First-principles data

Task: estimate the GGA-PBE result for Cd3Zn2S5 (R3m) (+2% uniaxial strain along [11-20]).
Answer: length of lattice vector c 49.88 Å, volumetric mass density 4.380 g/cm3, mean nearest-neighbor separation 2.453 Å, minimum first-shell distance around Zn 2.348 Å, distance from zinc to the furthest atom in its first coordination sphere 2.458 Å and mean lateral strain ε_lat -0.644 %

Q: What does GW (G0W0 from PBE) give for tetragonal ordered Ge0.5Si0.5S2 (I-4) (-1.5% uniaxial strain along [001])?
A: The calculated energy gap is 3.86 eV.

Task: estimate the MACE-MPA-0 (machine-learned potential) result for cubic zirconium(IV) silicate (F-43m) (on the lattice of TiSiO4).
Answer: lowest zone-center optical phonon frequency (negative if imaginary) -251.0 1/cm

In the lab, GaP (zincblende, F-43m) shows a shear modulus of 58 GPa (isotropic polycrystal average) and a Young's modulus of 142.9 GPa (isotropic polycrystal average).
Task: estimate the RPBE result for cubic gallium monophosphide (Pa-3).
Answer: Voigt–Reuss–Hill shear modulus 50.02 GPa, VRH Young's modulus 120.5 GPa, C11 134.1 GPa, C12 34.70 GPa and C44 50.24 GPa

Task: estimate the GGA-PBEsol result for monoclinic TaNb2VO10 (Pm) (at 4 GPa).
Answer: cell length a 3.886 Å, b lattice parameter 3.746 Å, length of lattice vector c 12.58 Å, volumetric mass density 5.241 g/cm3, mean nearest-neighbor separation 1.824 Å and minimum first-shell distance around O 1.605 Å

Q: What does DFT-LDA give for rhombohedral NbMo (R-3m)?
A: The DOS near E_F (about ±0.2 eV) is 0.828 states/eV per atom, the mean Fermi velocity ⟨v_F⟩ is 6.083 10⁵ m/s and the total energy with respect to the Cmm2 structure is 335.5 meV/atom.

Q: What does HSE06@PBE give for a sheet of Hf4P2TeSe3Cl2 (remark: doubtful: the step to a band edge, which was taken from another method's bands, may not hold here)?
A: The electron affinity χ is 4.72 eV.

Q: What does GGA-PBE give for Y3InN4 (R-3m) (-1.2% biaxial strain in the (0001) plane)?
A: The out-of-plane strain ε_⊥ for the (0001) orientation is 0.633 %.

Task: estimate the GGA-PBEsol result for TiWRu2 (P4/mmm) (-3% biaxial strain in the (001) plane).
Answer: average volume per atom 14.0 Å³/atom

Task: estimate the TPSS result for rhombohedral ordered CdSe0.25Te0.75 (R3m).
Answer: electron band mass 0.08 m_0

Task: estimate the GGA-PBEsol result for tetragonal RuPdZnPb (P4mm).
Answer: lowest zone-center optical phonon frequency (negative if imaginary) 86.79 1/cm

Q: What does PBEsol+U give for orthorhombic TaVO5 (Pmn21) (on the lattice of TaNbO5)?
A: The calculated energy gap is 1.61 eV.

Q: What does HSE06@PBE give for trigonal Pb3S2Se (P-3m1) (+1.5% uniaxial strain along [11-20])?
A: The calculated smallest direct gap is 0.593 eV.

Measurements on unstrained LaScO3 (Pnma) find a band gap of 6.0 eV (onset of optical conductivity).
Task: estimate the GGA-PBEsol result for cubic lanthanum scandium oxide (Pm-3m) (on the lattice of LaAlO3).
Answer: calculated smallest direct gap 2.578 eV

Measurements on Ga0.6In0.4P (alloy, F-43m) find an optical gap of 1.85 eV (continuous film 3-3.5 nm thick on GaP(111), ion-implanted and annealed, light absorption edge extrapolation).
Task: estimate the GGA-PBEsol result for In2Ga3P5 (R3m).
Answer: calculated smallest direct gap 0.781 eV

Q: What does MACE-MPA-0 (machine-learned potential) give for monoclinic ordered PbS0.4Se0.6 (C2/m)?
A: The Voigt–Reuss–Hill shear modulus is 22.49 GPa, the VRH Young's modulus is 57.94 GPa, the Poisson's ratio (Voigt–Reuss–Hill average) is 0.288, the longitudinal sound velocity v_l (polycrystalline) is 3.145 km/s, the shear sound speed (polycrystalline) is 1.715 km/s and the θ_D from the mean sound velocity is 185.3 K.